Simulation summary

NaCrSi2O6 (space group No. 15), ion: Cu, by: interstitial, directions: 1 by r²SCAN (on a learned potential's structures, which DFT didn't relax again where its forces were small, with any size correction from that potential's own relaxations) -> copper interstitial migration energy along the most favorable pathway 1.156 eV
Mg2AuAlS4 (space group No. 121) by HSE06 -> calculated band gap 2.75 eV
B2 RuAl (space group No. 221) by r2SCAN -> modulus of rigidity 117 GPa, Young's modulus of elasticity 299 GPa [experiment: shear modulus 106 GPa (polycrystal, experimental column of Table 8), Young's modulus 267 GPa (B2)]
AgMnPO4 (space group No. 2) by r²SCAN+U -> ρ_calc 4.97 g/cm^3, energy above the convex hull of competing phases -8 meV atom⁻¹
LaAl (space group Cmcm) by r2SCAN -> volume per atom 26.6 A^3/atom
HfTa5Nb6 (space group No. 71) by r2SCAN -> magnetization M 0.00 μB/atom
Ti2Ni3Be (space group P63/mmc) by r²SCAN, from the Fermi surface -> direction-averaged plasma frequency 3.61 eV
4H-Ge (space group P63/mmc) by derived from HSE06, and from the study of doping limits (r²SCAN, against HSE06's band edges) -> doping-limit window width 2.78 eV
Sc6GeS5 (space group No. 12), neutral missing S atom (v(S)) by r2SCAN -> change in net magnetic moment per vacancy 0.00 Bohr magnetons
ordered Sn0.25Ge0.75Te (space group No. 160), Cl interstitial (Cl(i)) by a hydrogen-like model (on r²SCAN+rVV10's band mass) (remark: a hydrogen-like estimate) -> EA − EV 0.00 eV, min(ET − EV, EC − ET) for the deepest defect level 0.00 eV
MnGe2Se4 (space group No. 12) by r²SCAN+rVV10 -> volume per atom 24.7 A^3/atom
ordered Ta0.5Nb0.5Tc (space group No. 225) by r2SCAN -> modulus of rigidity 129 GPa, Young's modulus of elasticity 333 GPa
Ti5WRe4 (space group No. 166) by r2SCAN -> volume per atom 15.1 A^3/atom
CaIr2GaGe (space group P4/nmm), (001) surface by r2SCAN -> r2SCAN energy change on adsorption of N2 without dissociation -0.26 eV
C6H12O8·H2O (space group C2/c) by r²SCAN+rVV10 -> modulus of rigidity 9 GPa, Young's modulus of elasticity 24 GPa
Rb2ZrO3 (space group No. 62) by HSE06 -> calculated band gap 5.20 eV
Hg2CdTe3 (space group Cc) by r²SCANh -> formation enthalpy -0.36 eV atom⁻¹
CaSnN2 (space group No. 33) by r²SCAN+rVV10 -> magnetization M 0.00 μB/atom
MoNiP (210) surface (space group No. 62), spin-unpolarized by r2SCAN -> surface energy 1.55 J m⁻²
ZnIn7Ga24N32 (space group No. 215) by r²SCANh -> ρ_calc 6.39 g/cm^3, energy above the convex hull of competing phases 78 meV atom⁻¹
Os3AlSi2 (space group No. 123) by r2SCAN -> volume per atom 12.9 A^3/atom
LuYO3 (100) surface (space group No. 62) by HSE06, as a correction to r²SCAN+rVV10 (remark: about 0.4 eV more on a face of like energy) -> ionization energy I from DFT-HSE06 6.47 eV, depth of the HSE06 conduction band edge below the vacuum level at the most stable surface 0.30 eV
Ni2Pt7 (space group No. 162), neutral missing Ni atom (v(Ni)) by r2SCAN -> change in net magnetic moment per vacancy 2.03 Bohr magnetons
ilmenite-type CuVO3 (space group No. 148), substitutional Zr on the vanadium site (Zr(V)) by r²SCAN, against HSE06's band edges -> EA − EV 0.13 eV, min(ET − EV, EC − ET) for the deepest defect level 0.13 eV